Simulation summary

Cd₁₁AuGd₂ (Pmc2₁) | PBE+U | largest on-site spin moment 7.020 μB
InAlGaScO₆ (R3), -0.75% uniaxial strain along [0001] | DFT (LDA) | lowest optical-branch frequency at the BZ center (negative for an imaginary mode) 153.6 1/cm
Ni4Si3Ge (Pm), -0.75% biaxial strain in the (010) plane | DFT (PBE) | lattice parameter along the a axis 5.211 angstrom | b 3.409 angstrom | c 5.650 angstrom | ρ_calc 6.481 g/cm3 | average nearest-neighbor distance 2.300 angstrom | minimum first-shell coordination distance d_min of Si 2.277 angstrom
HgPbTe₂ (P3m1) | PBE+D3 (remark: doubtful: the gap is so narrow that the bands may be inverted) | effective mass of electrons 0.27 mₑ
HfLu (P-6m2) | WC | mean atomic volume 24 A^3/atom
ordered Ga₀.₇₅Al₀.₂₅P₀.₈₇₅As₀.₁₂₅ (P3m1), +1.5% biaxial strain in the (0001) plane | WC | directionally averaged hole effective mass (harmonic mean) 0.295 mₑ
MoSi₂ (molybdenum disilicide) (P6/mmm) | DFT (PBEsol) | ρ_calc 6.171 g/cm3 | average nearest-neighbor distance 2.507 angstrom | lattice parameter along the a axis 4.289 angstrom | c 2.570 angstrom | minimum nearest-neighbour distance for Mo 2.570 angstrom [measured: MoSi2 (C11b, I4/mmm): density = 6260 kg/m³]
alpha2-GaTi₃, -0.75% uniaxial strain along [11-20] | DFT (r2SCAN) | lowest optical-branch frequency at the BZ center (negative for an imaginary mode) 141.9 1/cm
β-tin nitride (P6₃/m), started as P63/m | MACE-MPA-0 (machine-learned potential) | formation energy 0.2 eV per atom
GaScAl2O6 (R3), -1.6% biaxial strain in the (11-20) plane | DFT (PBE) | c 13.29 angstrom | ρ_calc 4.543 g/cm3 | average nearest-neighbor distance 1.913 angstrom | minimum first-shell coordination distance d_min of O 1.871 angstrom | distance from oxygen to the furthest atom in its first coordination sphere 2.206 angstrom | out-of-plane strain ε_⊥ for the (11-20) orientation 1.222 %
MoSe₂ (molybdenum diselenide), sheet, +3% biaxial strain in its plane | DFT (PBE) | ΔE vs. the undeformed cell 22.02 meV atom⁻¹ | avg. in-plane σ_2D (tension > 0) 3.583 N/m
ordered Cd₀.₅Hg₀.₅S₀.₅Te₀.₅ (Pmm2), -1% biaxial strain in the (001) plane | DFT (PBE) | mean atomic volume 31 A^3/atom
CdCoH₃ (Cmcm), at 4 GPa | DFT (LDA) | DOS within ~0.2 eV of E_F 0.176 states/eV per atom
PbHfSrBaO₆ (P4₂/mmc) | hybrid DFT (HSE06) | calculated VBM–CBM gap 3.2 eV
cubic SrTiO3 (Pm-3m), -3% uniaxial strain along [111] | rSCAN | calculated VBM–CBM gap 2.1 eV [measured: unstrained SrTiO3 (Pm-3m): band gap = 3.2 eV (powder, photoelectrochemical photocurrent spectrum)]
Sn₄Ge₂Se₃Te₃ (P2/m) | SCAN (remark: doubtful: it includes the strain energy of another functional's geometry) | formation energy -0.2 eV per atom